Simulation summary

## CoCuAl2 in P4/mmm, (110) surface, 8.1 Å film
DFT (PBEsol) results
average nearest-neighbor distance ⟨d_NN⟩: 2.440 Å
distance between the top and bottom atomic planes of the slab: 6.252 Å
minimum interatomic distance: 2.357 Å

## Ge5Si in P3m1
HSE06 hybrid DFT results
calculated lowest direct bandgap: 0.805 eV

## ordered Sn0.2Ge0.4Si0.4 in R3m
GFN1-xTB (tight binding) results
B_0: 66 GPa

## zinc-blende AlP in F-43m, (110) surface, 5.8 Å film
DFT (PBE) results
EA: 5.14 eV

## MgZn3O4 in P3m1, (11-20) surface, 4.9 Å film
PBEsol+D3(BJ) results
IP: 5.91 eV

## ZrTiO4 in P21, (001) surface, 10.3 Å film
r2SCAN meta-GGA results
average nearest-neighbor distance ⟨d_NN⟩: 1.970 Å
distance between the top and bottom atomic planes of the slab: 9.392 Å
minimum interatomic distance: 1.885 Å

## lithium in Im-3m, (110)-oriented surface, film thickness 9.7 Å
DFT (PBE) results
specific surface energy: 0.49 J/m^2

## ordered Si0.5Ge0.25Sn0.25 in P3m1
AM05 results
remark: doubtful
near-Fermi-level density of states (DOS, window half-width ≈ 0.2 eV): 0.045 states/eV per atom

## α-sodium azide, (100)-oriented surface, film thickness 8.9 Å
DFT (PBEsol) results
EA: 1.49 eV

## Mg4SiGe in R-3m, (11-20) surface, 9.0 Å film
DFT (PBE) results
average nearest-neighbor distance ⟨d_NN⟩: 2.715 Å
distance between the top and bottom atomic planes of the slab: 6.928 Å
minimum interatomic distance: 2.680 Å

## AlY2Si2 in C2/m, Vac_Al (q = 0), biaxially strained by +1.5% in the (001) plane, supercell of 35 atoms, pure-element chemical potentials
DFT (PBEsol) results
formation energy: 2.14 eV

## WC-type tantalum nitride, (11-20)-oriented surface, film thickness 8.9 Å
r2SCAN meta-GGA results
work function φ: 4.58 eV
measured: TaN (phase not stated): work function 4.3 eV (film, approximate, gate metal)

## MgGeO3 in C2/m
MACE-MPA-0 (machine-learned potential) results
B_0: 110 GPa
measured: MgGeO3 (ilmenite, R-3): bulk modulus 195 GPa (diamond-anvil powder XRD)

## ordered In0.5Al1.5O3 in Cm, N_O (site 4 of 6), 5.56% N-doped
DFT (PBEsol) results
cell spin magnetic moment: 1 μ_B
largest local spin magnetic moment μ_spin: 0.408 μ_B

## thenardite (sodium sulfate), (001)-oriented surface, film thickness 9.3 Å
DFT (PBEsol) results
average nearest-neighbor distance ⟨d_NN⟩: 1.728 Å
distance between the top and bottom atomic planes of the slab: 7.867 Å
minimum interatomic distance: 1.485 Å

## ordered Ge1.5Sn1.5N4 in C2
DFT (PBE) results
hole conductivity effective mass (directional harmonic mean): 1.566 m_0

## TiO2, (100) film, about 14 Å thick
DFT-LDA results
calculated lowest direct bandgap: 2.103 eV

## cobalt, (0001) slab, thickness of about 12 Å, with substitution of the outermost Co by Rh
DFT-LDA results
net magnetization: 1.19 μB/atom

## MoNbN2 in P-6m2, C_i (q = 0), pure-element reservoirs, 36-atom supercell
SevenNet-0 (machine-learned potential) results
formation energy: 1.49 eV

## Pb2CdS2Se in P-3m1, (10-10) surface, 7.1 Å film
SevenNet-0 (machine-learned potential) results
specific surface energy: 0.28 J/m^2

## MoGeSi in Cmcm
DFT (PBE) results
remark: without LO-TO splitting
maximum zone-center phonon frequency (no LO-TO splitting): 359 cm^-1

## lead aluminate in Ama2
r2SCAN meta-GGA results
calculated energy gap: 4.40 eV

## thortveitite-type indium disilicate, (110)-oriented surface, film thickness 5.2 Å
PW91 results
IP: 7.24 eV

## FeB in Pnma, (001) surface, 5.9 Å film
revPBE results
near-Fermi-level density of states (DOS, window half-width ≈ 0.2 eV): 0.585 states/eV per atom
spin polarization ratio near the Fermi energy: -50.29 %
largest local spin magnetic moment μ_spin: 1.946 μ_B

## hexagonal diamond silicon in P63/mmc, (11-20)-oriented surface, 3.8 Å film with H-terminated surfaces
PBE0@PBE results
calculated energy gap: 4.54 eV
measured: bulk Si (4-layer polytype, P63/mmc): band gap 1.2 eV (optical transmission)

## delta′-niobium nitride in P63/mmc
DFT (PBE) results
near-Fermi-level density of states (DOS, window half-width ≈ 0.4 eV): 0.209 states/eV per atom

## WTi in P21/m, (100)-oriented surface, film thickness 8.2 Å
DFT (PBE) results
work function φ: 3.55 eV

## TaNbAl6 in C2/m, (010) surface, 9.6 Å film
r2SCAN meta-GGA results
near-Fermi-level density of states (DOS, window half-width ≈ 0.2 eV): 0.402 states/eV per atom

## MnP-type PtGe in Pnma, (001) surface, 9.3 Å film
DFT-LDA results
calculated energy gap: 0.00 eV
measured: bulk PtGe (Pnma): band gap 0 eV (a metal, no gap)

## PtSn2S3Se3, Vac_S (q = 0) (site 1 of 3) in a sheet, 27 atoms/cell
HSE06@PBE results
remark: doubtful
EA: 5.14 eV

## SrVN2 in P21/c, (010) surface, 3.7 Å film
DFT (PBEsol) results
work function φ: 1.68 eV

## ordered Cs2Sb1.5AsP0.5 in Cm
DFT-LDA results
electron band mass: 0.64 m_0